Calculated properties

| compound | symmetry | case | experimental value | functional | remark | result |
|---|---|---|---|---|---|---|
| CdLi | Fd-3m | Ga substituting for Li (Ga_Li), sublattice concentration 1/16 | - | DFT-LDA | - | D(E) averaged from about 0.4 eV below to about 0.4 eV above EF 0.301 states/eV per atom |
| Al2Ga4P3N3 | C222 | - | - | GGA-PBEsol | - | Vickers hardness predicted by an empirical model 10.38 GPa; polycrystalline P-wave velocity 7.064 km s⁻¹; transverse sound velocity vt of the polycrystalline aggregate 3.995 km s⁻¹; θD^el 536.0 K |
| In | I-43d | (001) surface, 7.3 Å film | In (I4/mmm): work function 4.12 eV | r2SCAN meta-GGA | doubtful | work function φ 4.1 eV |
| ScS | - | (110) film, about 9 Å thick, with In for the outermost Sc | - | GGA-PBEsol | - | mean distance to the closest neighbouring atom 2.569 Å; height difference Δz between the highest and lowest atoms 9.090 Å; distance from a substituted site to the nearest host atom in the film 2.750 Å |
| PdSe2 | Pbca | - | - | rVV10 | - | D(E) averaged from about 0.4 eV below to about 0.4 eV above EF 0.597 states/eV per atom |
| Bi3SbSe3Te3 | Pm | - | - | PBE+D3(BJ) | doubtful: the gap is so narrow that the bands may be crossed or inverted | calculated minimum vertical band gap 0.026 eV |
| Ti2Hf | C2/m | - | - | GGA-PBEsol | - | formation energy 0.1 eV atom⁻¹ |
| TlLuAsCl | R3m | two-dimensional crystal, 2 ML | - | PBEsol+D3(BJ) | doubtful | ionization potential 5.1 eV |